Calculated properties

Within PBEsol, Sr2CuAgZn (space group Cm) is found to have a density of states within about 0.4 eV of the Fermi level of 0.567 states/eV per atom, a shear modulus (Hill average) of 15.82 GPa, a Young's modulus (Hill average) of 41.47 GPa, an energy of mixing from Sr2Cu2Zn and Sr2Ag2Zn in the Immm structure of 7.653 meV/atom, a Poisson's ratio (Hill average) of 0.311 and a longitudinal speed of sound in a polycrystal of 3.213 km/s.
CuCNS (space group P63mc) was studied in r2SCANh, where its calculated widest gap near the Fermi level equals 2.952 eV and its calculated gap between filled and empty levels equals 2.952 eV. When it is measured, the band gap is 3.6 eV.
A (100)-oriented film of HfMo2Ga2 (about 10 Å thick (on the ordered crystal's own axes), with In for the outermost Ga) was studied in HSE06, where its work function equals 4.3 eV.
Within r2SCAN, a (10-10) slab of HfCuZn (space group P-62m) (17.5 Å film) is found to have a surface energy of 2.4 J/m2.
ZrSn3S5BrTe2 (space group Cm) (far pair) was studied in SCAN+rVV10, where its density of states within about 0.4 eV of the Fermi level equals 0.260 states/eV per atom.
Within HSE06, a (100) slab of Cd2Hg2ZnTe5 (space group I-4m2) (6.8 Å film) is found to have an ionization potential of 5.4 eV.
Within LDA+U, Ca2ZnO3 (space group Immm) is found to have an electron effective mass of 0.37 m_e.
Within r2SCAN, ScRh6P4 (space group P-6) is found to have a lattice constant a of 6.950 Å and a lattice constant c of 3.680 Å.